Calculated properties

compound  space group  case  method  remark  result  measured
LiMoPO  Pmma, no. 51  -2.4% isotropic strain within the (100) plane  OFR2  -  average volume per atom 14 Å^3/atom  -
Mg3Cd2ZnS6  P-4m2, no. 115  -  GLLB-SC  -  electron effective mass m* 0.26 m_0  -
Sc2GaSb  Cmcm, no. 63  -  r2SCAN  -  density ρ 5.115 g/cm^3; average nearest-neighbor distance ⟨d_NN⟩ 2.797 Å; cell length a 4.155 Å; lattice constant b 21.86 Å; lattice parameter c 4.024 Å; average distance from the Ga site to its 9 nearest neighbors 2.872 Å  -
K2PtF6  P-3m1, no. 164  -  PBEsol  -  average volume per atom 15 Å^3/atom  volume = 14.81 Å³/atom (diffraction)
MoCr4Al  F-43m, no. 216  +0.75% strain applied along the [110] axis  PET-OMAD-S (machine-learned potential)  -  average volume per atom 13 Å^3/atom  -
Y5Mo2O12  C2/m, no. 12  -  r2SCAN  -  largest local magnetic moment (spin contribution) 0.334 μ_B  -
Pt3TiTeSe7  Cm, no. 8  -0.8% isotropic strain within the (001) plane  r2SCAN+D3(BJ)  -  cell length a 11.53 Å; lattice constant b 7.330 Å; lattice parameter c 8.466 Å; density ρ 8.137 g/cm^3; average nearest-neighbor distance ⟨d_NN⟩ 2.494 Å; shortest Te nearest-neighbour distance 2.637 Å  -
In3Al2N2P3  R3m, no. 160  -  GAM  -  average volume per atom 20 Å^3/atom  -
Co3AuSn2  P-3m1, no. 164  ferromagnetic configuration  PBEsol  -  cell length a 4.304 Å; lattice parameter c 5.344 Å; density ρ 11.84 g/cm^3; average nearest-neighbor distance ⟨d_NN⟩ 2.584 Å  -
Cs2MoI3Br3  P-3m1  +2% biaxial strain in the (0001) plane, other dimensions held  HSE06  -  magnetic moment per atom 0.2 μB per atom  -
Li2MgI4  Cmmm, no. 65  -  r2SCAN  -  average volume per atom 31 Å^3/atom  -
InGa5B2As8  R3m, no. 160  -  PET-OMat-S (machine-learned potential)  -  average volume per atom 22 Å^3/atom  -
MgLi2SiS2Se2  C2, no. 5  -  HSE06  -  E_form -1.2 eV per atom  -
Ta3Ru4Cu  Pmmm, no. 47  +2% strain applied along the [001] axis  r2SCAN  -  cell length a 3.201 Å; lattice constant b 4.306 Å; lattice parameter c 8.820 Å; density ρ 13.80 g/cm^3; average nearest-neighbor distance ⟨d_NN⟩ 2.636 Å; shortest Ta nearest-neighbour distance 2.572 Å  -
Hf2TlC MAX phase  -  +3% strain applied along the [0001] axis  r2SCAN  -  average volume per atom 18 Å^3/atom  -
NiSeO3  Pnma  -4.5% biaxial strain in the (001) plane  r2SCAN  not the ground state  magnetic moment per atom 0.4 μB per atom  -
cubic BaZrO3  -  -2% isotropic strain within the (110) plane  PBEsol  -  lowest Γ-point phonon frequency excluding acoustic modes (imaginary reported as negative) 68.36 cm-1; one-third of the trace of the high-frequency dielectric tensor 4.941; n_avg (long-wavelength limit, mean over directions) 2.223  unstrained BaZrO3 (Pm-3m): electronic permittivity = 4
PbSnS2  Amm2, no. 38  +1% isotropic strain within the (001) plane  HISS  doubtful  hole eff. mass (directional harmonic avg.) 0.220 m_0  -
Cs2CaCd2Te4  C2/m, no. 12  -  PET-OMat-S (machine-learned potential)  -  bulk modulus 17 GPa  -
Hf4IrRh3As4  P-43m, no. 215  -  r2SCAN  -  elastic modulus C44 76.59 GPa; Poisson's ratio (Hill) 0.335; longitudinal acoustic velocity (polycrystalline average) 4.735 km/s; v_t (polycrystal) 2.361 km/s; Debye temperature (elastic) 298.4 K  -
Mg5ZnSe3Te3  P3m1, no. 156  -  BLYP  -  average volume per atom 31 Å^3/atom  -
MAX-phase Nb2GaC  -  +0.8% strain applied along the [11-20] axis  PBEsol  -  average volume per atom 14 Å^3/atom  -
C7H6ClN3O4S2  P1, no. 1  +1% isotropic strain within the (001) plane  DD-r2SCANH  -  calculated E_g^dir 6.282 eV  -
PbZn2O3  Immm  at 5 GPa  r2SCAN+D3(BJ)  -  electron effective mass m* 0.91 m_0  -